Simulation summary

HSE06 predicts that neutral phosphorus on the aluminum site (PAl) (next to 4 P) in Ga4Al2P3As3 in P3m1 (36-atom simulation cell) has a calculated largest energy gap near the Fermi level of 0.519 eV and a calculated energy gap between occupied and unoccupied states of 0.519 eV. PBEsol predicts that the (11-20) surface of GaAlAsSb in R3m (6.3 Å film) has a WF of 4.96 eV. PBE gives the NiCu5(010) surface in C2/m (7.5 Å thick layer) a WF of 4.50 eV. PBE gives a neutral H interstitial in zinc-blende InP in F-43m (32-atom cell) (remark: doubtful) a net magnetic moment of the simulation cell (spin only) of 0.185 μ_B and a largest atomic spin magnetic moment of 0.021 μ_B. vdW-DF-cx predicts that the (11-20) surface of ZnSiN2 in R3m (9.2 Å film) (remark: doubtful: it includes the strain energy of another functional's geometry) has an E_surf of 1.52 J/m². PBEsol predicts that AuCu3O2 in R-3m has a lattice parameter along the a axis of 5.770 Å, a c-axis lattice parameter of 8.489 Å, a mass density of 8.540 g/cm^3, a nearest-neighbor distance averaged over all atoms of 1.872 Å and a shortest nearest-neighbor distance of 1.835 Å. PBEsol gives CsKAgBiI6 in F-43m a calculated energy band gap of 0.61 eV. PET-OMAD-S (machine-learned potential) gives boron on the carbon site (BC) in ZrTaC2 in R-3m (site fraction 1/14) a substitution energy E_sub of 0.62 eV. PW91 gives HfZr2Ti3N6 in P3m1 a D(E) averaged from about 0.4 eV below to about 0.4 eV above EF of 0.385 states/eV per atom. PBE predicts that the gamma′-WCo3(111) surface (6.2 Å thick layer) has an E_surf of 2.71 J/m². PBE+D3(BJ) gives a sheet of BiSbSe2Te in C2/m (1 layer) a ΔHf of -0.18 eV per atom. PBEsol gives the ordered PbS0.5Se0.5(110) surface in P4/mmm (6.0 Å thick layer) a calculated Eg (direct) of 1.344 eV. As measured, bulk PbS0.5Se0.5 (alloy, Fm-3m) has a band gap of 0.33 eV (300 K). PBE gives the GeCo(110) surface in Pm-3m (10.4 Å thick layer) a nearest-neighbor distance averaged over all atoms of 2.457 Å, a film thickness (nucleus to nucleus) of 8.549 Å and a shortest nearest-neighbor distance of 2.375 Å. r²SCAN predicts that indium on the germanium site (InGe) (next to 3 Ge and 1 Si) in ordered Ge0.75Si0.25 in P2/m (site fraction 1/24) has a substitution energy E_sub of 0.79 eV. LDA gives Bi2S2BrCl in Pmn2_1 (remark: doubtful: it includes the strain energy of another functional's geometry) an enthalpy of mixing ΔH_mix from the Pnma end members BiSBr and BiSCl of 2.269 meV/atom. LDA gives the CdHg2S3(11-20) surface in P3m1 (4.2 Å thick layer) an E_vac − E_VBM of 5.78 eV. PBE+D3(BJ) gives arsenic on the sulfur site (AsS) in Ga2CS in R3m (site fraction 1/7) a substitution energy E_sub of 1.84 eV. PBE predicts that Cd substituting for Al (next to 1 N) in Al3N2P in P3m1 (16.7% Cd) (remark: doubtful) has a mean distance between the dopant and the closest atom of 2.225 Å. PBEsol gives SnPbZrTiO6 in Imm2 a calculated energy band gap of 1.57 eV. PBE predicts that the ordered Mg0.6Cd0.4O(010) surface in Immm (4.4 Å thick layer) has an E_vac − E_VBM of 5.06 eV. PBE predicts that indium on the gallium site (InGa) in ordered Ga0.4Al0.6 in C2/m (site fraction 1/12) has a substitution energy E_sub of 0.48 eV. PBEsol predicts that the PtAu(11-20) surface in P-6m2 (4.2 Å thick layer) has a D(E) averaged from about 0.2 eV below to about 0.2 eV above EF of 1.225 states/eV per atom. PBEsol gives TaVH in Cm a ΔHf of -0.18 eV per atom. PBEsol gives neutral indium on the aluminum site (InAl) in InAlNSb in R3m (28-site supercell, all Δμ = 0 relative to the elemental phases) a defect formation enthalpy ΔHf of 1.24 eV. MACE-MPA-0 (machine-learned potential) gives Ba2SnRuO6 in P4/mmm a cell volume per atom of 14.1 Å^3/atom. PBEsol predicts that YB3C3 in R3m has a mass density of 3.887 g/cm^3, a nearest-neighbor distance averaged over all atoms of 1.657 Å and an average distance between Y and its 6 nearest neighbours of 2.478 Å. LDA predicts that indium on the tin site (InSn) (site 2 of 2) in TiSn2NbS8 in P3m1 (site fraction 1/6) (remark: doubtful: it includes the strain energy of another functional's geometry) has a substitution energy E_sub of 0.41 eV. HSE06 predicts that MgCdZnS3 in P3m1 has a calculated largest energy gap near the Fermi level of 1.881 eV and a calculated energy gap between occupied and unoccupied states of 1.881 eV. PW91 gives Cr substituting for V in V2CP MAX phase in P63/mmc (25% Cr) a D(E) averaged from about 0.4 eV below to about 0.4 eV above EF of 0.698 states/eV per atom. PBEsol predicts that Sn substituting for Al in MgAu2Al in P63/mmc (1 in 8) has a D(E) averaged from about 0.4 eV below to about 0.4 eV above EF of 0.234 states/eV per atom. PBEsol predicts that the (001) surface of TaNO in C2/m (19.2 Å film) has an E_vac − E_VBM of 6.10 eV. r²SCAN predicts that tungsten on the molybdenum site (WMo) (site 2 of 2) in MoAs (molybdenum monoarsenide) in P6_3/mmc (site fraction 1/16) has a lattice parameter along the a axis of 3.348 Å, a c-axis lattice parameter of 13.32 Å, an average distance from the impurity site to the 6 nearest atoms of 2.557 Å and a ΔV_atom/V_atom of -0.024 %.